First-principles data

Task: estimate the GW (G0W0 from r²SCAN) result for a sheet of W2S3Te.
Answer: computed energy gap 2.46 eV

Task: estimate the r2SCAN result for rock-salt germanium carbide (Fm3̄m).
Answer: density ρ 6.838 g/cm^3, mean NN distance 2.174 Å, lattice constant a 4.348 Å and shortest interatomic distance involving Ge 2.174 Å

Q: What does r2SCAN give for BiLi₉Sb₂ (Immm) (+1.5% biaxial strain in the (001) plane, other dimensions held)?
A: The hole effective mass (harmonic mean over directions) is 0.285 m₀, the strain energy is 2.183 meV atom⁻¹ and the half-trace of the in-plane stress tensor (compression negative) is 1.253 GPa.

Q: What does LAK give for Ba5As2OTe (P4/mmm)?
A: The formation enthalpy is -1.71 eV per atom.

Q: What does SevenNet-0 (machine-learned potential) give for Co₂CrMgB₄ (Pmmm)?
A: The isotropic shear modulus μ (Hill approximation) is 85.23 GPa, the Young's modulus (Voigt–Reuss–Hill average) is 228.6 GPa, the Poisson's ratio (Voigt–Reuss–Hill average) is 0.341, the polycrystalline longitudinal elastic wave velocity vl is 7.929 km/s, the shear sound speed (polycrystalline) is 3.892 km/s and the Debye temperature derived from elastic moduli is 631.3 K.

Q: What does HSE06+BSE give for monochlorogermane (Cmc2₁) (at 3 GPa)?
A: The EB of the lowest-lying direct exciton is 0.836 eV, the excitation energy of the lowest-lying bright excitonic state is 5.242 eV and the n(589 nm) with excitonic effects is 2.022.

Task: estimate the BEEF-vdW result for Au₄MnNb₅ (P4/mmm) (remark: doubtful: it includes the strain energy of another functional's geometry).
Answer: formation enthalpy -0.02 eV per atom

Task: estimate the PBEsol result for Pd5Ni4 (Immm).
Answer: magnetic moment 0.50 μB/atom

Q: What does vdW-DF-cx give for AgIn2H7 (R-3m)?
A: The density of electronic states g(E) within roughly 0.2 eV on either side of the Fermi level is 0.211 states/eV per atom.

Task: estimate the r2SCAN result for V₂LuLaO₈ (I4̄m2) (-1.6% biaxial strain in the (100) plane).
Answer: c-axis lattice parameter 6.287 Å, density ρ 5.502 g/cm^3, mean NN distance 1.809 Å, smallest first-neighbour distance of lanthanum 2.349 Å, maximum distance from La to its first-shell neighbors 2.524 Å and lattice strain perpendicular to the (100) planes 0.904 %

Q: What does r2SCAN give for Pt₂RhRu₃ (P3m1)?
A: The average volume per atom is 14.2 A^3/atom.

Task: estimate the PBEsol result for Sn₄InAu₂ (R3̄m).
Answer: second-order elastic constant C44 17.43 GPa, Poisson's ratio (Voigt–Reuss–Hill average) 0.406, polycrystalline longitudinal elastic wave velocity vl 3.024 km/s, shear sound speed (polycrystalline) 1.203 km/s and Debye temperature derived from elastic moduli 138.4 K

Task: estimate the HSE06 result for Pt₂Nb₃ (I4/mmm) (remark: doubtful: it includes the strain energy of another functional's geometry).
Answer: formation enthalpy -0.54 eV per atom

Task: estimate the PBEsol result for GaB4N3P2 (R3m).
Answer: average volume per atom 9.3 A^3/atom

Q: What does PBEsol give for Nb4Al (Fmmm) (+1.5% uniaxial strain along [001], other dimensions held)?
A: The computed energy gap is 0.00 eV.

Q: What does PBEsol give for Nb₆PbS₁₆ (Amm2) (at 1 GPa)?
A: The density of electronic states g(E) within roughly 0.4 eV on either side of the Fermi level is 0.346 states/eV per atom.

Q: What does PBEsol give for K₂TeBr₄I₂ (C2/m) (-3% biaxial strain in the (010) plane)?
A: The average volume per atom is 35.1 A^3/atom.

Q: What does HSEsol give for potassium metatantalate (Pm3̄m) (+1% biaxial strain in the (110) plane, other dimensions held)?
A: The computed lowest direct bandgap is 3.976 eV.
Experimentally, unstrained KTaO3 (Pm-3m) has a smallest direct gap of 4.35 eV (single crystal, spectroscopic ellipsometry).

Q: What does v2-sregTM give for SmKSe₂ (R3̄m) (+2% uniaxial strain along [11-20]) (remark: doubtful: the differences between the cells may be largely numerical noise or rounding)?
A: The magnetic moment is 1.25 μB/atom.

Q: What does AM05+SOC give for Cu₂USi₂ (I4/mmm)?
A: The density of electronic states g(E) within roughly 0.4 eV on either side of the Fermi level is 1.258 states/eV per atom, the maximum site-projected spin moment is 1.634 Bohr magnetons and the largest orbital moment magnitude on any atom is 2.373 Bohr magnetons.
Experimentally, it has an ordered moment of 2 μB (for U, neutron powder diffraction).

Q: What does r2SCAN give for W2Au (C2/m)?
A: The density of electronic states g(E) within roughly 0.2 eV on either side of the Fermi level is 0.671 states/eV per atom, the isotropic shear modulus μ (Hill approximation) is 76.97 GPa, the Young's modulus (Voigt–Reuss–Hill average) is 208.8 GPa, the Poisson's ratio (Voigt–Reuss–Hill average) is 0.356, the polycrystalline longitudinal elastic wave velocity vl is 4.255 km/s and the shear sound speed (polycrystalline) is 2.011 km/s.

Task: estimate the HSE12s result for Mo5Rh3Ni2 (Cm) (at 10 GPa).
Answer: average volume per atom 13.2 A^3/atom

Task: estimate the vdW-DF-C09 result for Hg₄MgSTe₄ (I4̄m2).
Answer: computed energy gap 0.00 eV

Q: What does r2SCAN give for ScCsH₂P₂O₈ (P2₁/c)?
A: The static dielectric constant κ is 7.7.